| Crystal | Symmetry | System | lab value | Method | Remark | Calculated band gap [eV] |
|---|---|---|---|---|---|---|
| wurtzite zinc monosulfide | P6₃mc | -0.5% [0001] uniaxial strain | unstrained ZnS (2H, P63mc): band gap = 3.91 eV (2 K, gap at Gamma) | HSE06@PBE | - | 3.25 |
| HfS₂ (hafnium(IV) sulfide) | - | nanosheet | - | PBEsol | - | 1.14 |
| Ga2AlAs3 | Imm2 | - | - | PBE+D3(BJ) | - | 0.85 |
| tetragonal Nb₃Si | I4̄ | (001) plane strained biaxially by -2.25% | unstrained Nb3Si (phase not stated): band gap = 0 eV (a metal, no gap) | AM05 | - | 0.00 |
| willemite-II trisilicon tetranitride | - | pressurized to 3 GPa | Si3N4 (amorphous) at ambient pressure: band gap = 5.0 eV (298 K) | LDA | - | 3.94 |
| Bi₂Se₂Te | - | nanosheet, +1.6% equibiaxial in-plane strain | - | r²SCAN | - | 1.39 |
| TaNbC2 | R-3m | at 3 GPa | - | AM05 | - | 0.00 |
| Al3PAsSb | P3m1 | at 6 GPa | - | PBE+D2 | - | 0.30 |
| monoclinic NbLaBa₂O₆ | C2/m | (001) plane strained biaxially by -3.6% | - | HSE06@PBE | - | 4.83 |
| rhombohedral GeSb₂Se₄ | R3̄m | (0001) plane strained biaxially by +1.5% | - | r²SCAN | - | 0.00 |
| rock-salt erbium monoantimonide | - | - | - | PBEsol | - | 0.00 |
| cubic InKCs₂I₆ | Fm3̄m | (001) plane strained biaxially by -1.2% | - | PBE | - | 1.16 |
| TiCoSi | P-62m | +1% uniaxial strain along [1-100] | - | PBEsol | - | 0.00 |
| rutile (titanium(IV) oxide) | - | - | band gap = 3.0 eV (rutile, direct) | LDA | - | 1.75 |
| Ge2Bi2Te5 | R3m | -1% biaxial strain in the (0001) plane | - | rev-vdW-DF2 | doubtful: the gap is so narrow that the bands may be crossed or inverted | 0.13 |
| orthorhombic Co₃Fe | Cmmm | (001) biaxial strain, ε∥ = +2.4%, ε⊥ = 0 | - | revTPSS | - | 0.00 |
| orthorhombic TaLa₃O₇ | Cmmm | - | TaLa3O7 (orthorhombic weberite, Cmcm): band gap = 4.6 eV | SCAN | - | 3.91 |
| orthorhombic HInO₂ | Pmn2₁ | (001) plane strained biaxially by -3.6% | HInO2 (Pmn21): optical gap = 3.7 eV (at an unstated temperature, by diffuse reflectance, on a powder) | PBE0@PBE | - | 4.15 |
| hexagonal LiKTe₂ | P6₃/mmc | pressurized to 1.5 GPa | - | PBE+D3(BJ) | - | 0.00 |
| rhombohedral Nb₂LiNaO₆ | R3 | - | - | HSE06@PBE | - | 5.98 |
| cubic SnBaN₃ | Pm3̄m | pressurized to 6 GPa | - | PBE | - | 0.00 |
| Mg2ZnO3 | P3m1 | -2.4% biaxial strain in the (0001) plane | - | HSE06@PBE | - | 3.84 |
| Nb2AsP | Imm2 | +3% shear strain between [010] and [100] | - | PBE | - | 0.00 |
| rhombohedral NiCoMo₂Si₂ | R3̄m | - | - | LDA | - | 0.00 |
| cubic barium metatitanate | - | -2.4% [111] uniaxial strain | unstrained BaTiO3 (Pm-3m): band gap = 3.41 eV (thermal gap from high-temperature equilibrium conductivity (above 600 C), conductivity minimum vs PO2) | PBEsol | - | 1.71 |
| InGa3Te4 | P3m1 | -2% uniaxial strain along [1-100] | - | PBE0@PBE | - | 1.25 |
| rhombohedral GaAlO₃ | R3c | (112̄0) plane strained biaxially by +1% | GaAlO3 (alloy, R-3c): band gap = 6.45 eV (film, XPS energy-loss onset) | r²SCAN+D4 | - | 4.53 |
| monoclinic V₂W₂S₃Se₅ | Pm | - | - | PBE+D3(BJ) | - | 0.00 |
| β-H₂CdO₂ | - | - | H2CdO2 (P-3m1): band gap = 4.45 eV (nanostructure, 40 nm, optical absorption) | HSE06@PBE | - | 3.22 |
| trigonal GaAl₅As₆ | P31m | - | - | PBE0@PBE | - | 2.67 |
| CsAu3Se2 | P-3m1 | on the lattice of RbAu3Se2 | - | GW (G0W0 from LDA) | - | 2.52 |
| orthorhombic MnLaSi₂ | Cmcm | (010) plane strained biaxially by +1% | - | PBE | - | 0.00 |